Calculated properties

CaMg2Sb2 [P-3m1], at 8 gigapascals by PET-OMAD-S (machine-learned potential) → cell volume per atom 23.9 Å3/atom [experiment: CaMg2Sb2 (P-3m1) at ambient pressure: volume 28.51 Å³/atom (diffraction)]
FePdCu2 [P4mm], -1% [100] uniaxial strain by r²SCAN → lattice constant c 7.102 Å, volumetric mass density 9.543 g/cm^3, nearest-neighbor distance averaged over all atoms 2.550 Å, shortest bond length from Fe to its first coordination sphere 2.563 Å, maximum first-shell bond length around iron 2.676 Å, average strain perpendicular to the loading direction 0.377 %
CsRbMg2As2 [P4mm] by GGA-PBEsol → hole effective mass m_h* harmonically averaged over directions 0.602 m₀, Hill shear modulus 15.98 GPa, VRH Young's modulus 38.76 GPa, elastic stiffness coefficient c11 61.26 GPa, elastic stiffness coefficient c12 7.72 GPa
RbKLi2Se2 [P4mm] by r²SCAN → lattice parameter a 4.553 Å, lattice constant c 7.403 Å, volumetric mass density 3.206 g/cm^3, nearest-neighbor distance averaged over all atoms 2.896 Å, shortest bond length from Rb to its first coordination sphere 3.421 Å, maximum first-shell bond length around rubidium 3.464 Å
AlVO4 [P2/c] by PET-OMat-S (machine-learned potential) → cell volume per atom 9.5 Å3/atom
Ba2Ir [P6_3mc] by GGA-PBEsol → cell volume per atom 40.2 Å3/atom
SrH2PbO2BrCl [Cm], +3% [100] uniaxial strain by GGA-PBEsol → calculated direct band gap 3.217 eV
MgPb2SnS4 [P2/m] by PET-OMat-S (machine-learned potential) → cell volume per atom 24.3 Å3/atom
SrCu3Si2 [P6/mmm] by vdW-DF2 (remark: without LO-TO splitting) → highest-frequency Γ mode without LO–TO splitting 229 cm^-1
RuCoGa2 [P4/mmm] by PET-OMat-S (machine-learned potential) → ΔH_f -0.27 eV atom⁻¹
WIr5Al4 [P4/mmm] by HSE → calculated bandgap 0.00 eV
BaSnF6 (barium hexafluorostannate) [R-3m], +2% strain along [11-20], no Poisson relaxation by HSE → calculated direct band gap 7.579 eV, strain-induced change in total energy 1.370 meV atom⁻¹, uniaxial stress (tension positive) 1.328 GPa
HfCuGe [P-6m2] by r²SCAN → ΔH_f -0.45 eV atom⁻¹
Pb3Ge4S3Se4 [R3m] by BEEF-vdW → cell volume per atom 26.3 Å3/atom
NbSi [Cmcm] by MACE-MPA-0 (machine-learned potential) → cell volume per atom 15.1 Å3/atom
BiAlF6 [R-3] by GAM → ⟨ε_∞⟩ 2.439, directionally averaged long-wavelength refractive index 1.562, optical anisotropy Δn (n_e − n_o) 0.007
InSe (indium(II) selenide) [C2/m], -1.5% [001] uniaxial strain by HSE06+D3 (remark: without LO-TO splitting) → highest-frequency Γ mode without LO–TO splitting 227 cm^-1 [experiment: unstrained InSe (γ (3R), R3m): highest zone-centre phonon 225 cm⁻¹ (single crystal, A1 nonpolar mode, Raman scattering)]
CoNi8 [I4/mmm] by PBEsol+SOC → net magnetization 0.74 μB per atom
In3Sc2Os [P4/mmm] by WC → calculated bandgap 0.00 eV
ordered In0.625Al0.375N [Cm] by HISS → cell volume per atom 13.1 Å3/atom
ZrNiCuZn [F-43m] by DFT-LDA → cell volume per atom 13.5 Å3/atom
Li2ZnSiS4 [I-42m] by r²SCAN → min. optical phonon freq. at Γ (imag. as negative) 113.4 cm^-1, ⟨ε_∞⟩ 4.402, directionally averaged long-wavelength refractive index 2.098, optical anisotropy Δn (n_e − n_o) -0.134
HfGaZn [Imma] by HSE → calculated bandgap 0.00 eV
La2Ni8PtSi [Immm] by GGA-PBEsol → cell volume per atom 14.2 Å3/atom
Ag2GaAlS4 [I-4] by GGA-PBEsol → hole effective mass m_h* harmonically averaged over directions 0.525 m₀, Hill shear modulus 21.45 GPa, VRH Young's modulus 58.64 GPa, elastic stiffness coefficient c11 94.86 GPa, elastic stiffness coefficient c12 65.70 GPa
Cs2IF [P4/mmm] by GGA-PBEsol → bulk modulus B_0 12 GPa
PbSn5S6 [C2/m] by SG4 → ΔH_f -0.45 eV atom⁻¹
In2PbCl6 [R3] by PET-MAD-S 1.6 (machine-learned potential) → elastic stiffness coefficient c44 7.53 GPa, Poisson's ratio (Voigt–Reuss–Hill average) 0.357, longitudinal sound velocity v_l (polycrystalline) 2.020 km/s, transverse elastic wave velocity in the polycrystal 0.953 km/s, Debye temperature Θ_D from the average sound velocity 103.8 K
Na2CdO2 [I4/mmm] by GGA-PBEsol → ΔH_f -1.15 eV atom⁻¹
BeZnSn2As4 [I-4] by MACE-MPA-0 (machine-learned potential) → cell volume per atom 24.4 Å3/atom
Zn3SbI3 [Pm] by PBEsol+U → effective mass of electrons 0.16 m₀
Hf2TiC2 [R-3m] by r2SCAN-L → DOS near E_F (about ±0.2 eV) 0.479 states/eV per atom